DFT results

- HgPb3Se2Te2 in No. 65, +2.4% equibiaxial strain in (010), other strain components zero: r2SCAN (remark: doubtful) E_strained − E_unstrained 14.16 meV per atom
- LiAlSe2 (lithium aluminum diselenide) in No. 39: r2SCAN median ħω of optical transitions 6.631 eV, total energy with respect to the I-42d-ordered phase 52.61 meV per atom
- Li2Ba2BiSb in No. 74, +2% biaxial strain parallel to (001): r2SCAN E_strained − E_unstrained 4.174 meV per atom, avg. in-plane stress (+ = tension) 1.128 GPa
- BaZnBiH in No. 156: HSEsol calculated band gap 1.06 eV
- Hg4Zn2SeTe5 in No. 8: r2SCAN a 14.95 Å, cell parameter along the b axis 4.481 Å, lattice parameter c 12.71 Å, mass per unit volume 7.124 g/cc, average nearest-neighbour interatomic distance 2.691 Å, cell angle beta (conventional cell) 115.3 °
- Fe2Ni in No. 164, -1% biaxial strain parallel to (11-20): PET-OMat-S (machine-learned potential) volume per atom 11.2 Å^3/atom
- MnNi15 in Pm-3m: vdW-DF2 density of states N(E) averaged over approximately EF ± 0.4 eV 2.051 states/eV per atom, spin polarisation in the vicinity of the Fermi level -42.78 %, maximum atom-resolved spin moment 3.323 Bohr magnetons
- PdTa2O6 in No. 136: WC (remark: doubtful: it includes the strain energy of another functional's geometry) ΔEf -2.31 eV/atom
- KScHfTiO6 in No. 216: r2SCAN ΔEf -2.98 eV/atom
- Ba3BiAs4 in No. 71: rVV10 (remark: doubtful) density of states N(E) averaged over approximately EF ± 0.2 eV 0.414 states/eV per atom
- Sc6WO12 in R-3: PET-OMAD-S (machine-learned potential) volume per atom 11.2 Å^3/atom; vs experiment: volume = 11.64 Å³/atom (diffraction)
- Fe3SnSe2 in No. 194, in the unit cell of Fe3SnTe2: LDA net magnetic moment μ 1.05 μB/atom
- IrMn in No. 123, +1.5% equibiaxial strain in (001), other strain components zero: HISS net magnetic moment μ 0.20 μB/atom
- A15 niobium stannide, -3% biaxial strain parallel to (110): PBEsol+DMFT largest persistent d-electron local moment in the paramagnet 0.169 Bohr magnetons, largest instantaneous d-electron local moment 1.741 Bohr magnetons, mass enhancement m*/m 1.119
- Ti5WCo4 in No. 123: EAM (force field) compression modulus 143 GPa
- LaGaSe2 in No. 8: optB88-vdW ΔEf -1.51 eV/atom